First-principles data

Task: estimate the SevenNet-0+D3(BJ) (machine-learned potential) result for SrLaScO4 (I4mm, no. 107).
Answer: volume 14.6 Å³/atom

As measured, unstrained Mn3Sn (P63/mmc) has a volume of 15.77 Å³/atom (diffraction).
Task: estimate the CHGNet 0.3.0 (machine-learned potential) result for Mn3Sn (I4/mmm) (+3.6% biaxial strain in the (001) plane) (remark: doubtful: it relaxed to a cell whose proportions differ from the given one's by over 8%).
Answer: volume 15.8 Å³/atom

Q: What does PET-OMat-S (machine-learned potential) give for InAuSb2 (P3m1, no. 156)?
A: The volume is 33.1 Å³/atom.

Q: What does DFT-LDA give for CdZnW2O8 (P2)?
A: The volume is 11.4 Å³/atom.

Task: estimate the PBE+D3(BJ) result for TiSnS4 (P-3m1, no. 164) ((0001)-plane biaxial strain: +2.4%).
Answer: volume 21.1 Å³/atom

In experiments on SiC (P63mc), the volume is 10.36 Å³/atom (6-layer polytype, diffraction).
Q: What does PET-MAD-S 1.6+D3(BJ) (machine-learned potential) give for 6H-SiC (P63mc) (started as P63mc)?
A: The volume is 10.2 Å³/atom.

Task: estimate the MACE-MPA-0 (machine-learned potential) result for ordered Ge0.5Si0.5O2 (F-43m, no. 216).
Answer: volume 19.2 Å³/atom

Q: What does GGA-PBE give for CsLaZr2O6 (Amm2, no. 38) (uniaxially strained by -1% along [010])?
A: The volume is 14.9 Å³/atom.

Task: estimate the GGA-PBE result for SrVS3 (P63/mmc, no. 194).
Answer: volume 21.0 Å³/atom

Task: estimate the CHGNet 0.3.0 (machine-learned potential) result for ordered Ba0.5Sr0.5TiO3 (P4mm, no. 99) ((001)-plane biaxial strain: +3%).
Answer: volume 13.2 Å³/atom

Q: What does rev-vdW-DF2 give for Mo3SnS8 (P-6m2, no. 187) ((0001)-plane biaxial strain: +1%)?
A: The volume is 19.2 Å³/atom.

Q: What does GGA-PBEsol give for Pt2PdNiSi4 (Pm, no. 6)?
A: The volume is 14.1 Å³/atom.

Task: estimate the PET-OMat-S+D3(BJ) (machine-learned potential) result for HfSn3Se8 (P-3m1) (-2.4% biaxial strain in the (0001) plane).
Answer: volume 24.8 Å³/atom

Q: What does MACE-MPA-0 (machine-learned potential) give for Y2ScAlO6 (P4/mmm, no. 123)?
A: The volume is 11.6 Å³/atom.

Task: estimate the DFT-LDA result for Al2NP (P-6m2, no. 187).
Answer: volume 19.1 Å³/atom

Task: estimate the SevenNet-0 (machine-learned potential) result for Na2SeO (P-6m2, no. 187).
Answer: volume 18.6 Å³/atom